Calculated properties

Within DFT (PBE), Zn2MgS2Se [#156] is found to have a heat of formation of -0.9 eV atom⁻¹.

Within DFT (PBEsol), Ni12Mo2NbTa [#25] (-2.25% biaxial strain in the (001) plane) is found to have a calculated Eg of 0.0 eV.

Within DFT (r2SCAN), Mo3Cr3Ge2 [R32] is found to have a DOS near EF (about ±0.2 eV) of 0.630 states/eV per atom.

Within DFT (PBE), TiTaNi2Al4 [Pmm2] (+2.25% shear strain between [001] and [010]) is found to have a calculated Eg of 0.0 eV.

Within DFT (PBE), FeV4Si [#124] is found to have a lattice parameter a of 5.734 angstrom and a c-axis length of 4.803 angstrom.

Within DFT (PBEsol), ZnHg3MgTe5 [#44] (+1.5% biaxial strain in the (100) plane) is found to have an atomic volume of 34 Å^3/atom.

Within DFT (PBE), NiPdPtFe [#10] is found to have a heat of formation of -0.1 eV atom⁻¹.

Within DFT (r2SCAN), AlInZn3O6 [#160] is found to have a heat of formation of -1.8 eV atom⁻¹.

In the lab, LaAuAl3 (I4mm) shows a = 4.366 Å (295 K). Within DFT (PBE), LaAuAl3 [I4mm] is found to have a density of 6.576 g/cm³, a mean nearest-neighbour distance of 2.688 angstrom, a lattice parameter a of 4.380 angstrom, a c-axis length of 10.97 angstrom and a mean distance between the gold site and the 5 closest atoms of 2.563 angstrom.

A two-dimensional (2D) nanosheet of ordered Sn0.75Ge0.25S2 (+3% uniaxial strain along a shortest lattice vector) was studied in DFT (PBEsol), where its hole effective mass (harmonic mean over directions) equals 0.558 m_0, its energy relative to the unstrained structure equals 6.607 meV atom⁻¹ and its uniaxial stress (tension positive) equals 1.934 N/m.

Experiment gives unstrained MnHg (Pm-3m) an ordered moment of 3.7 μB (powder, for Mn, neutron diffraction). MnHg [#123] (on the lattice of PtMn) was studied in DFT (PBEsol), where its DOS near EF (about ±0.4 eV) equals 0.768 states/eV per atom and its largest single-site spin moment (m_max) equals 3.065 Bohr magnetons.

Within DFT (PBE), ordered Sn0.5Ge0.5O2 [#65] (+0.75% shear strain between [010] and [001]) is found to have an energy relative to the unstrained structure of 0.138 meV atom⁻¹ and a shear stress τ of 0.525 GPa.

Experiment gives Zr0.5Ti0.5O2 (alloy, Pbcn) a band gap of 3.65 eV (diffuse reflectance at room temperature). ordered Zr0.5Ti0.5O2 [#119] was studied in hybrid DFT (HSE06), where its calculated minimum direct energy gap equals 3.903 eV.

2H-Ag was studied in GFN1-xTB (tight binding) (remark: without LO-TO splitting), where its ω_max(Γ) equals 161 cm^-1.

Within DFT (PBEsol), GaIn2NAs2 [#156] is found to have a heat of formation of -0.1 eV atom⁻¹.

Within PET-MAD-S 1.6 (machine-learned potential), Zn6STe5 [#115] (remark: without LO-TO splitting) is found to have an ω_max(Γ) of 271 cm^-1.